| formula | space group | theory | result | measured |
|---|---|---|---|---|
| Cs2PbI2Cl2 | I4/mmm | r²SCAN | theoretical band gap 2.8 eV | optical gap = 3.04 eV |
| LuNiGe | Pnma, No. 62 | r²SCAN | density 10.22 g/cm³; energy above competing phases -55 meV/atom; cohesive energy 5.12 eV/atom; states at Fermi level 0.45 per eV per atom | - |